Simulation summary

1. Zr4LiAg (P4/mmm): GAM volume per atom 21.5 Å³ per atom
2. MgCoNi2C (No. 123): PET-OMat-S (machine-learned potential) volume per atom 10.9 Å³ per atom
3. Sr2ScTaO6 (P4/mmm): PBEsol volume per atom 13.1 Å³ per atom
4. orthorhombic TiPd martensite: HSE12 volume per atom 15.3 Å³ per atom; vs observed: TiPd (Pm-3m): volume = 16.08 Å³/atom (diffraction)
5. BaScGeF (No. 129), (110) in-plane biaxial strain of +1%: WC volume per atom 25.0 Å³ per atom
6. hexagonal gallium phosphide: PBEsol+D4 volume per atom 19.7 Å³ per atom; vs observed: GaP (F-43m): volume = 20.24 Å³/atom (diffraction)
7. NbCoGe (No. 216): SevenNet-0 (machine-learned potential) volume per atom 16.0 Å³ per atom
8. CdSiF6 (No. 148), (10-10) in-plane biaxial strain of -2%: HSE06 volume per atom 13.0 Å³ per atom